Calculated properties

crystal	space group	case	theory	remark	result	experimental value
NaHfAl4	Pm	-	PET-MAD-S 1.6 (machine-learned potential)	without LO-TO splitting	maximum zone-center phonon frequency (no LO-TO splitting) 345 1/cm	-
Fe8Co5Ni3	P2/m	-1.6% biaxial strain in the (001) plane	MACE-MPA-0 (machine-learned potential)	doubtful: it relaxed to a cell whose proportions differ from the given one's by over 8%	mean atomic volume 11.6 Å³ per atom	-
TiMnS4	P21/c	-	DFT (LDA)	-	density of electronic states g(E) within roughly 0.4 eV on either side of the Fermi level 0.800 states/eV per atom; electron spin polarization in an energy window around E_F -27.47 %; largest on-site spin moment 1.265 μB	-
Ni3AgAl4	Cmmm	-0.75% (001) biaxial strain	DFT-PBEsol	-	longest Ni–neighbour distance in the first coordination sphere 3.073 angstrom; strain perpendicular to the (001) plane 0.936 %	-
Mg4SeTe3	Cm	-1.5% biaxial strain in the (001) plane	DFT-PBEsol	-	mean atomic volume 31.3 Å³ per atom	-
rhombohedral BaTiO3	R3m	+3% shear strain between [0001] and [11-20]	PBEsol0	-	calculated lowest direct bandgap 5.109 eV	unstrained BaTiO3 (tetragonal, P4mm): smallest direct gap = 3.05 eV (single crystal, 298 K, from k^2 extrapolation, optical absorption edge)
ferrous bromide (FeBr2)	-	2D slab	LDA (VWN)	-	density of electronic states g(E) within roughly 0.2 eV on either side of the Fermi level 0.925 states/eV per atom; electron spin polarization in an energy window around E_F -99.99 %; largest on-site spin moment 3.431 μB	-
PbSrHf2O6	P4/mmm	cell parameters taken from BaSrHf2O6	DFT (LDA)	-	calculated lowest direct bandgap 3.493 eV	-
Mg3Zn3SSe5	Cm	+1.5% (001) biaxial strain	DFT-r2SCAN	-	mean atomic volume 24.3 Å³ per atom	-
TiSi2-type titanium digermanide	-	-	optB88-vdW	-	mean atomic volume 16.6 Å³ per atom	volume = 15.97 Å³/atom (diffraction)
Ba3ZrPb2O9	P4/mmm	-	MACE-MPA-0 (machine-learned potential)	without LO-TO splitting	maximum zone-center phonon frequency (no LO-TO splitting) 638 1/cm	-
Li2Au3Cl6	C2/m	P = 1.5 GPa	revTPSS	doubtful	density of electronic states g(E) within roughly 0.4 eV on either side of the Fermi level 0.366 states/eV per atom	-